Formula, Symmetry, Case, Theory, Calculated lowest direct band-gap energy E_dir [eV], measured
stishovite (silica), -, applied [110]–[001] shear of +1.5%, GW (G0W0 from PBE), 7.851, "unstrained SiO2 (P42/mnm): optical gap 8.75 eV (single crystal, 290 K, optical absorption threshold)"
Zn₂MgO₃, C2, -, GGA-PBEsol, 1.397, "Zn2MgO3 (alloy, P63mc): band gap 3.99 eV (film, optical transmission)"
CdLi₂GeO₄, C2/m, cell parameters taken from Li₂ZnGeO₄, GGA-PBEsol, 2.428, -
WSeTe, P6₃mc, "-2.25% biaxial strain parallel to (0001), zero out-of-plane strain", GW (G0W0 from PBE), 1.590, -
GaInS₂, P-6m2, "+4.5% biaxial strain parallel to (0001), zero out-of-plane strain", PBE0@PBE, 1.766, -
zirconium titanate, Cmmm, uniaxially strained by -0.75% along [001], r2SCAN meta-GGA, 2.564, "unstrained ZrTiO4 (alloy, Pbcn): band gap 3.65 eV (diffuse reflectance at room temperature)"
Al₂GaInAs₃Sb, P2₁, -, DFT-LDA, 0.516, -
W₂SeTe₃, P3m1, (0001)-plane biaxial strain: -0.8%, HSE06@PBE, 1.595, -